First-principles data

| Crystal | Space group | lab value | Functional | Remark | E_f [eV per atom] |
|---|---|---|---|---|---|
| La3CuGeSe7 | P63, no. 173 | - | r2SCAN+D4 | - | -1.6 |
| cubic Ag3PO4 | - | formation enthalpy = -990 kJ/mol, or -1.28 eV/atom (cubic, 298 K) | vdW-DF3-opt2 | - | -1.1 |
| rhombohedral CsGeCl3 | R3m | - | r²SCAN | - | -1.5 |
| LaCu2 | P6/mmm, no. 191 | - | LDA | - | -0.2 |
| Ca3WO6 | P21/c | formation enthalpy = -2930 kJ/mol (298 K, thermochemical tables) | MS2 | - | -2.9 |
| NaCl-type SrS | - | formation enthalpy = -472.4 kJ/mol (298 K) | HSE | - | -2.3 |
| zircon-type ScPO4 | I41/amd, no. 141 | - | r2SCAN+rVV10 | - | -3.2 |
| La2ZrS5 | Pnma | - | r2SCAN0 | - | -2.4 |
| RbCu2VS4 | Ama2, no. 40 | - | rev-vdW-DF2 | - | -0.9 |
| SrMn2As2 | P-3m1 | - | LAK | - | -0.9 |
| chalcopyrite CuInSe2 | I-42d, no. 122 | formation enthalpy = -200 kJ/mol | r²SCAN | - | -0.6 |
| Li2B4O7 | I41cd, no. 110 | formation enthalpy = -3390 kJ/mol (298.15 K, National Bureau of Standards selected thermochemical value) | HSEsol | - | -2.6 |
| PbVO2(SeO3)F | Pbca, no. 61 | - | HSE | - | -1.7 |
| CsBiGeS4 | P21/c | - | rev-vdW-DF2 | - | -0.7 |
| K3Cr2P3S12 | P21/c, no. 14 | - | revPBE | it relaxed far from the starting structure | -0.7 |
| CsCdInTe3 | C2/c | - | r2SCAN+rVV10 | - | -0.8 |